{"formula": "Ag2 As1 F5 O1", "sg": "Imm2", "case": "-1% (001) biaxial strain", "xc": "SevenNet-l3i5 (machine-learned potential)", "energy relative to the unstrained cell [meV/atom]": 0.741, "mean in-plane stress, positive in tension [GPa]": -0.651}
{"formula": "Ga3 Mg1 Ni4", "sg": "R3̄m", "xc": "WC", "density of states within about 0.2 eV of the Fermi level [states/eV per atom]": 0.442}
{"formula": "brannerite-type zinc metavanadate", "case": "+3% (010) biaxial strain", "measured": "ZnV2O6 (C2/m): a = 9.245, b = 3.528, c = 6.573 Å (powder XRD, on the paper's own axes)", "xc": "r2SCAN meta-GGA", "remark": "doubtful", "lattice constant c [Å]": 6.772, "shortest distance from O to its first shell of neighbours [Å]": 1.672}
{"formula": "γ-Ba₄Ta₂O₉", "sg": "P6₃/m", "case": "+2.4% [11̄00] uniaxial strain", "xc": "DFT (PBEsol)", "calculated band gap [eV]": 4.0}
{"formula": "F6 V1 Zr1", "sg": "I4/mmm", "xc": "DFT (PBEsol)", "energy of formation [eV/atom]": -3.3}
{"formula": "NiAgAl2", "sg": "Fm-3m", "xc": "GAM", "lowest optical phonon at the zone centre (negative if imaginary) [cm⁻¹]": 142.6}
{"formula": "CsPbBr₃ (caesium lead bromide)", "sg": "Cmcm", "case": "-1% [100] uniaxial strain", "xc": "HSE06 hybrid DFT", "calculated band gap [eV]": 3.7}
{"formula": "As1 In3 Sb2", "sg": "P3̄m1", "case": "33% unlike-species pairs, P3m1 ordering", "xc": "MS-PBEl", "remark": "doubtful: a label or description may not fit the structure that was computed", "calculated band gap [eV]": 0.0}
{"formula": "Pd9SnPb2", "sg": "P-3m1", "xc": "mBEEF", "remark": "doubtful: it includes the strain energy of another functional's geometry", "energy of formation [eV/atom]": -0.4}
{"formula": "Ag1 Hf1 Zn2", "sg": "Fm3̄m", "xc": "PET-OMat-S (machine-learned potential)", "bulk modulus [GPa]": 105}
{"formula": "Se6 Sn5", "sg": "R3̄m", "xc": "rev-vdW-DF2", "energy of formation [eV/atom]": -0.4}
{"formula": "C1 F1 I3", "sg": "Pnma", "case": "under an applied pressure of 4.5 GPa", "xc": "PBE0", "calculated smallest direct gap [eV]": 3.392}
{"formula": "SiCoGe", "sg": "Pnma", "xc": "DFT (PBEsol)", "volume [Å³/atom]": 14}
{"formula": "Cu1 Ir1 O4", "sg": "I4₁md", "xc": "DFT (PBEsol)", "elastic constant C33 [GPa]": 352.0, "elastic constant C44 [GPa]": 51.06, "Poisson's ratio (Hill average)": 0.362, "longitudinal speed of sound in a polycrystal [km/s]": 5.828, "transverse speed of sound in a polycrystal [km/s]": 2.708, "elastic Debye temperature [K]": 420.0}
{"formula": "B2 Ge1 Mg1 O6", "sg": "R3̄", "case": "under an applied pressure of 8 GPa", "xc": "DFT-LDA", "calculated band gap [eV]": 4.7}
{"formula": "Al4 Ni7 Pd1", "sg": "Pm", "xc": "MACE-MPA-0 (machine-learned potential)", "lowest optical phonon at the zone centre (negative if imaginary) [cm⁻¹]": 75.78}